First-principles data

According to PBE, orthorhombic In2AlP2As (space group Imm2) (-3% uniaxial strain along [010]) has an effective mass of electrons of 0.09 m_e.
According to PW91, CoRh2O4 (space group Fd-3m) (at 4 GPa) has a total magnetic moment per atom of 0.4 μ_B/atom.
At the PBEsol level, monoclinic ZrO2 (space group P21/c) shows a mass density of 5.856 g/cc, an avg. NN distance rNN of 2.084 Å, a lattice constant a of 5.131 Å, a unit-cell parameter b of 5.215 Å, a c-axis lattice parameter of 5.298 Å and an angle β between the conventional lattice vectors a and c of 99.59 deg. Experimentally, it has a density of 5.7 g/cm³ (monoclinic, given as specific gravity) and a = 5.151, b = 5.212, c = 5.317 Å (high-resolution neutron powder diffraction, on the paper's own axes).
According to PBE+U, orthorhombic EuCuAl (space group Amm2) has a V/N of 21 A^3/atom.
According to PBE, Ag (elemental silver) has a second-order elastic constant C44 of 41.12 GPa. As measured, Ag (Fm-3m) has a C44 of 46.1 GPa.
According to r2SCAN+D3(BJ)-ATM, monoclinic Ti3IrSi4 (space group Pm) (-2.25% uniaxial strain along [100]) has an electronic DOS in a window of about ±0.2 eV centered on the Fermi energy of 0.546 states/eV per atom, a strain energy of 5.607 meV atom⁻¹ and a σ_uniaxial (tensile > 0) of -5.556 GPa.
At the HSEsol level, monoclinic ordered In0.8Al0.2As0.6Sb0.4 (space group Cm) (on the lattice of In4AlP3Sb2) shows a calculated Eg (direct) of 0.604 eV.
At the PBE+D3(BJ) level, Sb2P2Se3Te3 (space group Pm) (on the lattice of Sb2As2Se3Te3) shows a calculated bandgap energy of 0.0 eV.
According to revPBE+D3(BJ), rhombohedral PbZnSe2 (space group R-3m) (-1.2% biaxial strain in the (0001) plane) has a V/N of 23 A^3/atom.
At the r²SCAN level, trigonal TiSiC2 (space group P3m1) (+3% biaxial strain in the (0001) plane) shows a mh* (harmonic average over directions) of 5.115 m_e.
According to PET-OMat-S (machine-learned potential), InGaAlSb3 (space group Imm2) (+1% biaxial strain in the (100) plane) has a V/N of 33 A^3/atom.
According to LDA, cubic Lu3LaB (space group Pm-3m) has a ΔEf of 0.0 eV atom⁻¹.
At the PBE level, Fe2PtNi9 (space group P4/mmm) shows a lattice constant a of 3.588 Å, a c-axis lattice parameter of 10.70 Å, a mass density of 10.07 g/cc and an avg. NN distance rNN of 2.493 Å.
According to PBE, Ir3Ni3Cd8 (space group C2/m) (+2.4% biaxial strain in the (010) plane) has an electronic DOS in a window of about ±0.4 eV centered on the Fermi energy of 0.773 states/eV per atom and a mean in-plane stress σ∥ (positive = tensile) of 2.703 GPa.
At the r²SCAN level, Au3CuSn4 (space group P2/m) shows a lattice constant a of 5.461 Å, a unit-cell parameter b of 4.336 Å, a c-axis lattice parameter of 7.417 Å, a mass density of 10.68 g/cc, an avg. NN distance rNN of 2.744 Å and an angle β between the conventional lattice vectors a and c of 90.54 deg.
At the AM05 level, tetragonal ordered NaMnP0.5As0.5 (space group P4mm) (spins alternating (001) planes) shows a calculated bandgap energy of 0.0 eV.
According to PET-OMAD-S (machine-learned potential), orthorhombic KScZr2O6 (space group Pmm2) (at 6 GPa) has a V/N of 13 A^3/atom.
At the PET-OMAD-S (machine-learned potential) level, VWCO (space group P3m1) shows a second-order elastic constant C11 of 226.7 GPa, a second-order elastic constant C12 of 205.2 GPa, a second-order elastic constant C13 of 246.7 GPa, a second-order elastic constant C33 of 402.3 GPa and a second-order elastic constant C44 of -59.22 GPa.
According to PBEsol, InGa3O6 (space group Cm) (-0.5% biaxial strain in the (010) plane) has a strain energy of 0.506 meV atom⁻¹ and a mean in-plane stress σ∥ (positive = tensile) of -1.018 GPa.
According to LDA, Ti2IrPtSi4 (space group Pm) (+3% biaxial strain in the (100) plane, other dimensions held) has an avg. NN distance rNN of 2.535 Å, a shortest Ti nearest-neighbour distance of 2.605 Å and a longest Ti–X distance (X = first-shell neighbor) of 3.148 Å.
According to LDA, cubic ordered InAs0.25P0.75 (space group P-43m) has a V/N of 25 A^3/atom.
At the r²SCAN level, monoclinic ordered LiTa0.5Nb0.5O3 (space group C2) (-1% biaxial strain in the (100) plane) shows an effective mass of electrons of 1.60 m_e.
At the PET-OMAD-S+D3(BJ) (machine-learned potential) level, a 2D form of Bi3Sb3SeS2Te6 (-1.6% biaxial strain in its plane) shows a strain energy of 3.015 meV atom⁻¹ and a mean in-plane 2D stress (positive = tensile) of -1.035 N/m.
At the rigid-ion Morse (force field) level, hexagonal Li8TiO6 (space group P63cm) shows a V/N of 10 A^3/atom.
At the PET-OMat-S (machine-learned potential) level, orthorhombic MoAl (space group Cmmm) shows a minimum optical phonon frequency ω_min at the Γ point (imaginary modes negative) of 64.11 cm⁻¹.
At the SevenNet-l3i5 (machine-learned potential) level, trigonal ordered In0.5Ga0.5N (space group P3m1) (-1% uniaxial strain along [11-20]) shows a strain energy of 0.745 meV atom⁻¹ and a σ_uniaxial (tensile > 0) of -1.738 GPa.
At the PBE+D3(BJ) level, orthorhombic CsCNS (space group Pnma) shows a calculated Eg (direct) of 4.252 eV.
According to r²SCAN, hexagonal lanthanum(III) oxide (-1.5% biaxial strain in the (11-20) plane) has a calculated Eg (direct) of 4.341 eV. Experiment gives La2O3 (C-form, Ia-3) an optical gap of 5.6 eV (film, onset of strong absorption, UV absorption edge).
According to PBE, rhombohedral ordered CdS0.5Se0.5 (space group R3m) (+3.6% shear strain between [11-20] and [0001]) has a mh* (harmonic average over directions) of 0.206 m_e, a strain energy of 1.560 meV atom⁻¹ and a shear stress σs of 0.497 GPa.
At the optB86b-vdW level, monoclinic CdSnO3 (cadmium metastannate) (space group C2/m) (remark: doubtful: it includes the strain energy of another functional's geometry) shows a ΔEf of -1.5 eV atom⁻¹.
According to MACE-MPA-0 (machine-learned potential), tetragonal Ba2IrO4 (space group I4/mmm) (+3% uniaxial strain along [100]) (remark: without LO-TO splitting) has a highest-frequency Γ mode without LO–TO splitting of 525 cm⁻¹.
At the LDA level, orthorhombic TaTiRu2Co2 (space group Imm2) (-4.5% biaxial strain in the (010) plane, other dimensions held) shows an electronic DOS in a window of about ±0.2 eV centered on the Fermi energy of 1.093 states/eV per atom.